[HSE] Ag₃TaSSe₃ (R3m, no. 160), +1% isotropic strain within the (11-20) plane: c-axis length = 11.20 Å, density = 5.188 g cm⁻³, average nearest-neighbor distance = 2.455 Å, shortest Se nearest-neighbour distance = 2.452 Å, largest Se–ligand distance in the first coordination shell = 2.679 Å, strain component in the direction normal to (11-20) = -0.902 %
[r²SCAN] Al₆Sn₅ (R-3c, no. 167): average volume per atom = 25.1 Å3/atom
[revTPSS] K₂RuO₂F₄ (C2/m, no. 12): computed VBM–CBM gap = 1.43 eV
[GW (G0W0 from HSE06)] Hf₂Ni₂GaBi (P-4m2, no. 115), at the lattice parameters of Hf₂Pt₂GaBi: computed Eg^dir = 0.559 eV
[r²SCAN] Na₂CuAsO₄ (P1, no. 1): average volume per atom = 13.5 Å3/atom
[RS-DDH+SOC] C₂H₃As (Cmc2₁, no. 36): computed Eg^dir = 5.356 eV
[optB88-vdW] palladium monoselenide (R-3m, no. 166): average volume per atom = 20.5 Å3/atom; vs measured: PdSe (P42/mbc): volume 19.50 Å³/atom (153 K, diffraction)
[HSE] BaSnO₂Br₂ (P4mm, no. 99): computed VBM–CBM gap = 0.63 eV
[PBEsol+DMFT] MgCr₅Te₈ (F-43m, no. 216): largest paramagnetic-state d-shell local moment at long times = 4.491 μ_B, maximum equal-time d-shell moment = 4.558 μ_B
[DFT-LDA] Sr₂MgCd₃ (Cm, no. 8), at the lattice parameters of Sr₂MgAl₃: electronic density of states near the Fermi level (within about 0.2 eV) = 0.675 states/eV per atom
[MACE-MPA-0 (machine-learned potential)] Tl4IrS4 (C2/m) (remark: without LO-TO splitting): top zone-centre optical mode = 300 cm-1
[SCAN] Sc₂Co₂Zn (Immm, no. 71) (remark: doubtful: it includes the strain energy of another functional's geometry): heat of formation = -0.32 eV atom⁻¹
[GAM] Hg₃TeSe₂ (Cmc2₁, no. 36), -2% uniaxial deformation along [001]: average volume per atom = 34.7 Å3/atom
[HSE] Hf₈Cr (I4/mmm, no. 139): electronic density of states near the Fermi level (within about 0.2 eV) = 0.972 states/eV per atom
[r²SCAN] MnNiZn₆ (I4/mmm, no. 139): electronic density of states near the Fermi level (within about 0.4 eV) = 0.336 states/eV per atom, largest local magnetic moment (spin contribution) = 3.375 μ_B
[r2SCAN+D3(BJ)] Al₂SeS (Cm, no. 8): hole effective mass mh* harmonically averaged over directions = 0.513 mₑ, modulus of rigidity (Hill average) = 14.54 GPa, Young's modulus (Voigt–Reuss–Hill average) = 36.28 GPa, ν_VRH = 0.248
[DFT-LDA] FePt₂Ga (I4/mmm, no. 139): electronic density of states near the Fermi level (within about 0.2 eV) = 1.003 states/eV per atom, mean magnitude of the group velocity on the Fermi surface = 2.547 10⁵ m/s, spin polarisation in the vicinity of the Fermi level = -73.33 %, largest local magnetic moment (spin contribution) = 2.771 μ_B
[HSE] InScZnO₄ (R3m, no. 160): computed Eg^dir = 3.446 eV
[r2SCAN-L] Zr₃Pt₂NiGe₃ (P3m1, no. 156): heat of formation = -0.91 eV atom⁻¹
[GGA-PBEsol] rhenium (P6₃/mmc, no. 194): average volume per atom = 14.5 Å3/atom
[GGA-PBEsol] BaSr2Ti3O9 (P-3m1), +0.8% biaxial strain in the (0001) plane: electron effective mass = 0.56 mₑ
[HSE] Mg2CdSn3O6 (Cm): average volume per atom = 17.4 Å3/atom
[DFT-LDA] HgCu₅ (P4/mmm, no. 123): electronic density of states near the Fermi level (within about 0.2 eV) = 0.278 states/eV per atom, relative energy E_rel (reference: P-62m structure) = -1.94 meV/atom
[PBEsol+DMFT] ZrV2WN2 (Pmma): largest paramagnetic-state d-shell local moment at long times = 0.243 μ_B, maximum equal-time d-shell moment = 1.842 μ_B, quasiparticle mass enhancement = 1.228
[PBEsol+DMFT] Sc2CoIn (P4/mmm): largest paramagnetic-state d-shell local moment at long times = 0.448 μ_B, maximum equal-time d-shell moment = 1.479 μ_B, quasiparticle mass enhancement = 1.562
[r²SCAN] NbMoCr₃C₂ (Cm, no. 8), -1% uniaxial deformation along [001] (remark: doubtful: the average over energy may be far from the value at the Fermi level itself, and can even change the other way): electronic density of states near the Fermi level (within about 0.2 eV) = 0.576 states/eV per atom
[vdW-DF2] ReW2S6 (Cm): electronic density of states near the Fermi level (within about 0.2 eV) = 0.563 states/eV per atom
[rVV10] C9H8BrNO (P-1): hole effective mass mh* harmonically averaged over directions = 3.319 mₑ
[GLLB-SC] PbMg₂Se₂Te (Immm, no. 71), +1.5% uniaxial deformation along [001]: electron effective mass = 0.36 mₑ
[r²SCAN] CrCo₃ (Pmmn, no. 59) (remark: doubtful): polycrystalline P-wave velocity = 5.999 km/s, polycrystalline transverse sound velocity = 3.619 km/s, θD^el = 534.2 K
[GGA-PBEsol] FeSi-type RuSi (P213): average volume per atom = 12.9 Å3/atom
[MS-PBEl] TaRu₃ (Pmm2, no. 25): electronic density of states near the Fermi level (within about 0.2 eV) = 0.929 states/eV per atom, mean magnitude of the group velocity on the Fermi surface = 3.815 10⁵ m/s